DFT results

La4Ti5Te3O24 (P1)
functional: r2SCAN
separation between the self-trapped electron level and the bottom of the conduction band: 2.14 eV
self-trapping energy of the electron polaron: 0.74 eV

Ti6GaC (R-3), dilute Sb solute
functional: r2SCAN
enthalpy of solution of Sb: -2.12 eV
solution energy of Sb at the solubility limit: -0.34 eV
ΔV_rel(Sb): 5.5 Å³

monoclinic CsNi2As2 (#12)
functional: r²SCAN+rVV10
E_form: -0.5 eV per atom

cubic Sr2HoSbO6 (#225)
functional: HSE06
remark: 4f levels left out
calculated band gap: 5.5 eV

ScAuGe (P63mc)
functional: r²SCAN+rVV10
magnetization M: 0.0 μ_B/atom

trigonal CaMg2Bi2 (#164)
functional: HSE06
calculated band gap: 1.1 eV

ilmenite CdTiO3 (R-3)
functional: r2SCAN
mean atomic volume: 12 A^3/atom
experimental value: volume 11.85 Å³/atom (diffraction)

tetragonal Fe5Co4 (#139)
functional: r2SCAN
E_form: -0.2 eV per atom

orthorhombic C2O3F2 (#19)
functional: HSE06
calculated band gap: 7.4 eV

triclinic Lu16Cu15CrO48 (#1)
functional: r²SCAN+U
density ρ: 8.77 g/cc
energy relative to competing phases: 79 meV/atom

hexagonal Nb2FeCo3(11-20) (#194)
functional: r2SCAN
vacuum work function: 4.3 eV

Ca2AgSi2 (C2/m)
functional: r2SCAN
average vacancy-set energy: 1.52 eV